Simulation summary

Formula & Space group & Case & Theory & Remark & Atomic volume [Å³ per atom] & experimental value \\
\hline
TaCo intermetallic & Pm-3m & (001)-plane biaxial strain: -3% & hybrid DFT (HSE06) & not the ground state; doubtful & 14.2 & - \\
C4H12I4N2 & P-1 & at 3 GPa & r²SCAN+D3(BJ) & - & 12.4 & C4H12I4N2 (P-1) at ambient pressure: volume = 14.31 Å³/atom (85 K, diffraction) \\
Na2SO3 & P21/c & - & DFT (PBEsol) & - & 13.2 & Na2SO3 (P-3): volume = 13.10 Å³/atom (diffraction) \\
ScBr2I & C2/m & (001)-plane biaxial strain: -1.2% & rev-vdW-DF2 & - & 32.3 & - \\
Ba2ZrGeO6 & P4/mmm & - & revTPSS & - & 13.3 & - \\
BC2V6 & R-3 & (0001)-plane biaxial strain: -0.5% & DFT (PBEsol) & - & 10.8 & - \\
CoIr intermetallic & P3m1 & - & DFT (PBEsol) & - & 12.5 & - \\
Pb5S2SeTe2 & I4mm & at 4 gigapascals & hybrid DFT (HSE06) & - & 28.4 & - \\
Mo8Pd intermetallic & I4/mmm & - & EAM (force field) & - & 15.7 & - \\
B3Al5As3Sb5 & R3m & - & DFT (PBEsol) & - & 22.6 & - \\
Ba2SrLu4O9 & R32 & at 15 GPa & PET-OMat-S (machine-learned potential) & - & 14.4 & - \\
BaPtGe (barium platinum germanide) & P213 & (001)-plane biaxial strain: -1% & PET-OMat-S (machine-learned potential) & - & 26.8 & unstrained BaPtGe (P213): volume = 25.59 Å³/atom (diffraction) \\
α-Mg2V2O7 & P21/c & [010] axis strained uniaxially by -3% & N12 & - & 11.4 & unstrained Mg2V2O7 (P21/c): volume = 11.74 Å³/atom (diffraction) \\
SnGe2SeTe2 & Cm & [010] axis strained uniaxially by +0.75% & PET-OMAD-S (machine-learned potential) & - & 26.3 & - \\
PbSnZn2Se4 (lead tin zinc selenide) & R3m & - & PET-OMat-S (machine-learned potential) & doubtful: it relaxed to a cell whose proportions differ from the given one's by over 8% & 27.9 & - \\
Ca2Al2Se3Te2 & P-3m1 & - & HSE06+D3 & - & 29.1 & - \\
TaTiSi3C5 & Cm & - & DFT (PBEsol) & - & 11.5 & - \\
AuCu3 intermetallic & I4/mmm & [001] axis strained uniaxially by +1.5% & EAM (force field) & - & 13.1 & unstrained AuCu3 (Pm-3m): volume = 13.08 Å³/atom (diffraction) \\
Y2V2O7 & Fd-3m & at 4.5 GPa & DFT (PBEsol) & - & 11.0 & - \\
C14H14Cl2HgN2O & P-1 & at 3 gigapascals & HSE06+D3 & - & 9.5 & C14H14Cl2HgN2O (P-1) at ambient pressure: volume = 11.55 Å³/atom (293 K, diffraction) \\
RhCo3Ni2Ga6 intermetallic & I4/mmm & (110)-plane biaxial strain: +1.5% & DFT (r2SCAN) & - & 12.4 & - \\
LuMn2Sn2 intermetallic & I4/mmm & (100)-plane biaxial strain: -4.5% & MACE-MPA-0 (machine-learned potential) & not the ground state & 19.8 & - \\
Pt & - & - & DFT (r2SCAN) & - & 15.4 & volume = 15.08 Å³/atom (diffraction) \\
L12 Pt3Sn & - & [111] axis strained uniaxially by -2% & r²SCAN-L & - & 16.6 & unstrained Pt3Sn (Pm-3m): volume = 16.00 Å³/atom (diffraction) \\